Compound, Symmetry, System, experiment, Functional, Remark, Result
Na6S5O, No. 143, +1% uniaxial strain along [1-100], -, PW91, -, computed smallest direct gap 1.240 eV
ordered Ge0.5Si0.5O2, No. 65, "+3% biaxial strain in the (001) plane, other dimensions held", -, PBEsol, -, mean distance to the nearest neighbour 1.839 Å; shortest distance from Ge to its first shell of neighbours 1.871 Å; longest distance from Ge to its first shell of neighbours 2.005 Å
In5CdLi6, No. 156, -1.6% biaxial strain in the (0001) plane, -, MACE-MPA-0 (machine-learned potential), -, "energy relative to the unstrained cell 2.895 meV/atom; mean in-plane stress, positive in tension -1.517 GPa"
wurtzite BP, -, -, "BP (cubic, F-43m): formation enthalpy = -27.6 kcal/mol, or -0.598 eV/atom (298 K)", r²SCAN, -, formation energy -0.5 eV/atom
GaPb2SbO6, No. 123, +2% biaxial strain in the (100) plane, -, PBE, -, volume 13 Å³/atom
ordered Ga0.75Al0.25N, No. 156, -, -, PBEsol, -, volume 12 Å³/atom
zinc-blende CdS, No. 216, +3% uniaxial strain along [001], unstrained CdS (F-43m): volume = 24.81 Å³/atom (diffraction), r²SCAN, -, volume 26 Å³/atom
LiAg7O4, C2/m, +3% biaxial strain in the (100) plane, -, PBE0@PBE, -, computed band gap 1.9 eV
SrPbTi2S6, P4/mmm, -, -, PBEsol, -, formation energy -1.2 eV/atom
MoWS2Se2, No. 187, +1.5% biaxial strain in the (0001) plane, -, GFN1-xTB (tight binding), doubtful: it relaxed to a cell whose proportions differ from the given one's by over 8%, "energy relative to the unstrained cell 4.818 meV/atom; mean in-plane stress, positive in tension 2.762 GPa"
Cr3Si4As2, C222, -, -, LDA, doubtful: it includes the strain energy of another functional's geometry, formation energy -0.1 eV/atom
hcp Pb, P63/mmc, -, -, PBE, doubtful, energy relative to the fcc structure 0.76 meV/atom